{"formula": "β-SnS", "sg": "Cmcm", "xc": "the study of doping limits (r2SCAN+rVV10, against HSE06's band edges)", "CBM energy minus n-type Fermi-level pinning energy [eV]": -0.01, "p-type doping limit above the VBM [eV]": -0.59}
{"formula": "Tm4HfN5", "sg": "I4/m, no. 87", "xc": "DFT-r2SCAN", "shear modulus μ [GPa]": 160, "Young modulus [GPa]": 382}
{"formula": "BiMnO(AsO4)", "sg": "P-1, no. 2", "case": "(100) surface", "xc": "r2SCAN+U", "specific surface energy [J/m2]": 0.5}
{"formula": "ordered GaSe0.5S0.5", "sg": "P-3m1, no. 164", "xc": "r2SCAN+D4", "net spin moment [μB per atom]": 0.0}
{"formula": "Ru3Si", "sg": "P4/mmm, no. 123", "case": "isolated Rh impurity", "xc": "DFT-r2SCAN", "solution energy of Rh relative to its pure element [eV]": -0.18, "enthalpy of solution of Rh at saturation [eV]": 0.37, "relaxation volume of the Rh solute [Å3]": 0.5}
{"formula": "ZrCoAs(210) slab", "sg": "Pnma, no. 62", "xc": "DFT-r2SCAN", "specific surface energy [J/m2]": 1.5}
{"formula": "mazorite (barium orthophosphate)", "xc": "DFT-r2SCAN", "shear modulus μ [GPa]": 37, "Young modulus [GPa]": 97}
{"formula": "ScZr5N4", "sg": "C2/m, no. 12", "xc": "DFT-PBEsol", "cell volume per atom [Å^3/atom]": 14}
{"formula": "CaPd5P2", "sg": "Immm", "xc": "DFT-r2SCAN", "formation energy per atom [eV/atom]": -0.7}
{"formula": "Cu7Ag", "sg": "Pmmm, no. 47", "xc": "DFT-r2SCAN", "formation energy per atom [eV/atom]": 0.1}
{"formula": "stishovite (silicon dioxide)", "sg": "P42/mnm, no. 136", "xc": "G0W0@r2SCAN", "calculated lowest direct G₀W₀ quasiparticle gap including SOC [eV]": 9.14, "calculated difference between the direct and fundamental band gaps (G0W0+SOC) [eV]": 0.00}
{"formula": "Ba7MnRu16O48", "sg": "P31m, no. 157", "xc": "DFT-r2SCAN", "shear modulus μ [GPa]": 34, "Young modulus [GPa]": 90}
{"formula": "Te3SeO8", "sg": "P-1, no. 2", "xc": "DD-r2SCANH with spin-orbit coupling", "calculated band gap [eV]": 4.6}
{"formula": "ZrMo2O8", "sg": "P-3m1", "xc": "G0W0@r2SCAN, before the exciton", "calculated G₀W₀ quasiparticle gap (excitonic effects neglected) [eV]": 5.43}
{"formula": "BaAg3Te3", "sg": "P63/m, no. 176", "xc": "r2SCAN+rVV10", "formation energy per atom [eV/atom]": -0.6}
{"formula": "θ-tantalum mononitride", "experiment": "bulk modulus 351 GPa (powder, in situ high-pressure X-ray diffraction)", "xc": "DFT-PBEsol", "bulk modulus B_0 [GPa]": 364}